Calculated properties

Compound	Space group	Case	Method	Remark	Result	observed
InSeI	No. 156	-	r2SCAN+rVV10	-	volume per atom 31.1 Å³/atom	InSeI (I41/a): volume 36.45 Å³/atom (diffraction)
ordered Cs0.5Rb1.5Se	No. 26	-	hybrid DFT (HSE06)	-	theoretical energy band gap 2.82 eV	-
Zr2SrN2I4	No. 11	-	r2SCAN+rVV10	-	volume per atom 30.6 Å³/atom	-
Be2Ir	No. 63	compare: elements	DFT (PBEsol)	-	V0 (PBEsol) 9.96 Å³/atom; formation energy calculated with the PBEsol functional -0.573 eV per atom	-
TiLi2O3	No. 44	-	DFT (r2SCAN)	-	volume per atom 8.6 Å³/atom	TiLi2O3 (C2/c): volume 8.86 Å³/atom (diffraction)
Ni2SbTe2	No. 194	-	DFT (r2SCAN)	-	volume per atom 21.7 Å³/atom	volume 20.63 Å³/atom (diffraction)
InCa3P3	No. 62	-	DFT (r2SCAN)	-	theoretical energy band gap 1.31 eV	-
In2AuMg2	No. 139	-	DFT (PBE)	-	net magnetization 0.00 μ_B/atom	-
SnPdTh	No. 186	-	DFT (r2SCAN)	-	net magnetization 0.00 μ_B/atom	-
AgNi(HF2)F4	P-1	-	r2SCAN+U	-	largest atomic magnetic moment 1.71 μB; saturation magnetization 0.00 T; energy of the lowest non-ferromagnetic order relative to the ferromagnetic state -3 meV per magnetic atom	-
InLiS2	No. 8	-	DFT (r2SCAN)	the crystal is unstable	energy released on O2 uptake 4.64 eV per molecule	-
Sn3FeZr5	No. 193	-	DFT (r2SCAN)	-	enthalpy of formation -0.54 eV per atom	-
Os2HgO6	No. 227	-	DFT (r2SCAN)	-	largest atomic magnetic moment 0.44 μB; saturation magnetization 0.00 T; absolute spin polarisation at the Fermi level 0.0 %; energy of the lowest non-ferromagnetic order relative to the ferromagnetic state -15 meV per magnetic atom	-
Ca2ThI6	P-3m1	-	r2SCAN+rVV10	-	enthalpy of formation -1.61 eV per atom	-
Mg(OH)2·H2O	No. 1	-	hybrid DFT (HSE06)	-	theoretical smallest direct gap 5.94 eV	-
MnSnWO6	P42nm	-	r2SCAN+U	-	enthalpy of formation -2.08 eV per atom	-